According to MACE-MPA-0 (machine-learned potential), the (10-10) surface of MgSn2Br6 (P-31m) (18.5 Å film) has a surface energy of 0.13 J/m². According to optB88-vdW, SeS5 (C2, No. 5) has a volume of 24.5 Å³ per atom. At the DFT (PBE) level, a substitutional Mn impurity at the Fe site in awaruite (Ni3Fe) (1 out of 8) shows a density of states within about 0.4 eV of the Fermi level of 0.854 states/eV per atom, a spin polarisation near the Fermi level of -52.22 %, a net spin moment of the cell of 38.41 μB and a largest spin moment on one atom of 3.347 μB. At the WC level, NiPtCd2Al8 (P2/m) shows a density of states within about 0.4 eV of the Fermi level of 0.322 states/eV per atom and an energy of mixing from PtCdAl4 and NiCdAl4 in the R-3m structure of 2.776 meV/atom. At the rev-vdW-DF2 level, a neutral Se monovacancy in Mo2SeTe3 (P2_1/m, No. 11) (24-site supercell, all Δμ = 0 relative to the elemental phases) shows a formation energy of 3.33 eV. Experimentally, V (Im-3m) has a work function of 4.1 eV (value at 0 K). According to vdW-DF-C09, the (110) facet of body-centered cubic vanadium (12.6 Å thick) has a work function of 4.45 eV. According to MACE-MPA-0 (machine-learned potential), vacancy-ordered double perovskite cesium tin(IV) iodide has a bulk modulus of 9 GPa. According to DFT-LDA, the (11-20) facet of GeSi3C3Sn (R3m, No. 160) (8.4 Å thick) has an electron affinity of 4.59 eV. At the PET-MAD-S 1.6 (machine-learned potential) level, hafnium titanium carbide (HfTiC2) (P4/mmm, No. 123) shows a lowest optical phonon at the zone centre (negative if imaginary) of 204.7 cm⁻¹. At the r2SCAN meta-GGA level, scandium gallium nitride (Sc3GaN4) (I4/mmm, No. 139) shows a volume of 11.0 Å³ per atom. Measurements on bulk PbBr2 (Pnma) find a band gap of 4.1 eV (8 K, two-photon excitation spectroscopy). At the HSE06 hybrid DFT level, a sheet of PbBr2 (Cmce) (4 layers) shows a theoretical band gap of 3.43 eV. At the DFT (PBE) level, Ru2GeSi (P2_1, No. 4) shows a volume of 14.0 Å³ per atom. At the DFT (PBEsol) level, neutral interstitial Zr in β-Zr2N2S (40-atom simulation cell) shows a largest shift of a host atom of 0.198 Å. According to DFT (PBE), Ni substituting for Li in Li6CoCl8 (I4/mmm) (1 in 12) (remark: doubtful) has a density of states within about 0.4 eV of the Fermi level of 0.323 states/eV per atom and a spin polarisation near the Fermi level of -99.98 %. According to PBE+D3(BJ), neutral S on the Se site in Ga4SeS3 (P3m1, No. 156) (32-atom simulation cell) has a mean outward shift of the defect site's first shell of neighbours of -0.027 Å and a largest shift of a host atom of 0.027 Å. At the DFT (PBE) level, the (100) facet of bismuth oxysulfide (I4/mmm, No. 139) (3.8 Å thick) shows a theoretical band gap of 1.70 eV. According to DFT-LDA, the (0001) surface of WPb2 (P6222) (5.1 Å film) has a density of states within about 0.2 eV of the Fermi level of 1.032 states/eV per atom. According to DFT (PBEsol), the (110) facet of manganese iridium germanide (Mn2IrGe) (F-43m, No. 216) (4.1 Å thick) has a surface energy of 1.93 J/m². At the HSE06 hybrid DFT level, copper gallium bromide (CuGaBr4) (P2/m, No. 10) shows a theoretical band gap of 1.56 eV. According to PBE0, barium titanium tin oxide (Ba2TiSnO6) (P4mm, No. 99) has a theoretical band gap of 4.44 eV. Measurements on NaH (Fm-3m) find a volume of 14.53 Å³/atom (diffraction). At the DFT (PBE) level, NaH (Fm-3m) shows a volume of 14.1 Å³ per atom. At the DFT-LDA level, the (101) facet of Zr-Al compound Zr2Al (I4/mcm, No. 140) (4.2 Å thick) shows a work function of 4.12 eV. According to r²SCAN+D3(BJ), the (11-20) facet of sodium tin nitride (NaSnN) (P6_3mc, No. 186) (10.0 Å thick) has a theoretical band gap of 0.87 eV. According to vdW-DF, a neutral Mg monovacancy (site 7 of 9) in Mg-Tl-Al compound Mg17Tl6Al6 (C2, No. 5) (29-atom simulation cell) (remark: doubtful) has a density of states within about 0.4 eV of the Fermi level of 0.356 states/eV per atom.